Cu3HgAl2Ta2O12 [Pn-3] (temperature: 300) was studied in Boltzmann equation in PET-OMat, on a structure that the potential relaxed and DFT didn't, where its relative coherence contribution to the lattice thermal conductivity at 300 K (BTE, machine-learned potential) equals 13.65 %, its Γ_4ph/Γ_total of heat-carrying modes (300 K, BTE, ML potential) equals 4.5 %, its thermal-conductivity-weighted median phonon mean free path at 300 K from the BTE with a machine-learning interatomic potential equals 38.7 nm, its 300 K lattice thermal conductivity (LTC) along a from the Peierls–Boltzmann equation using a machine-learned potential equals 4.37 W/m·K, its phononic thermal conductivity κph parallel to the crystallographic b axis at 300 K from the BTE with a machine learning potential (MLP) equals 4.37 W/m·K and its κL along c at 300 K (MLIP-BTE) equals 4.37 W/m·K. Within r²SCAN+U, La3MoO6 [R-3] is found to have a B0 of 124 GPa. The (110) surface of chalcopyrite LiGaTe2 [I-42d] was studied in r²SCAN+rVV10, where its ionization energy equals 5.81 eV. Within r2SCAN meta-GGA, a (1 0 0)-oriented V3W6Mo2 surface [C2/m] is found to have an E_surf of 3.34 J m⁻². Within r²SCAN+U, K2NpO4 [I4/mmm] is found to have a crystal density of 5.16 g/cm3 and an energy relative to the most stable decomposition products of -76 meV per atom. Within r²SCAN+rVV10, PbBiTeI3 [P-4m2] is found to have an E_form of -0.56 eV atom⁻¹. Ba2Mn3GaGeAs3 [P1] was studied in r2SCAN meta-GGA, where its B0 equals 48 GPa. Within r²SCAN+U, Nb2Mo2O11 [Cmm2] is found to have a G of 52 GPa and an elastic modulus (E) of 136 GPa. In experiments on CdAl2S4 (I-4), the volume is 22.82 Å³/atom (diffraction). Within r2SCAN meta-GGA, CdAl2S4 [Cmcm] is found to have a volume of 23.5 Å³/atom. Within DFT (PBEsol), BaSrMgMoO6 [F-43m] is found to have a total magnetic moment per atom of 0.00 μB per atom. K2NiF6 [Fm-3m] was studied in r2SCAN meta-GGA, where its total magnetic moment per atom equals 0.00 μB per atom. Within r²SCAN+U, V3O7 [R3m] is found to have a calculated direct band gap of 1.10 eV. The (10-11) surface of Sc2Ru3In [P-3m1] was studied in r2SCAN meta-GGA, where its E_surf equals 1.95 J m⁻². ordered Cd0.5Zn0.5I2 [I41cd] was studied in r2SCAN meta-GGA, where its E_form equals -0.71 eV atom⁻¹. a (0 0 1)-oriented K2InGaSn4 surface [P212121] was studied in r²SCAN+rVV10, where its work function φ equals 2.96 eV. Cs2SnSb2 [Ibam] was studied in G0W0 from r²SCAN, where its G0W0 onset of fast impact ionisation for electrons equals 4.4 eV, its onset of fast hole impact ionization (II) in one-shot GW equals 2.6 eV, its G0W0 electron lifetime at 15 eV above the CBM equals 0.63 fs and its calculated G0W0 quasiparticle gap used in the ionisation rate calculation equals 1.57 eV.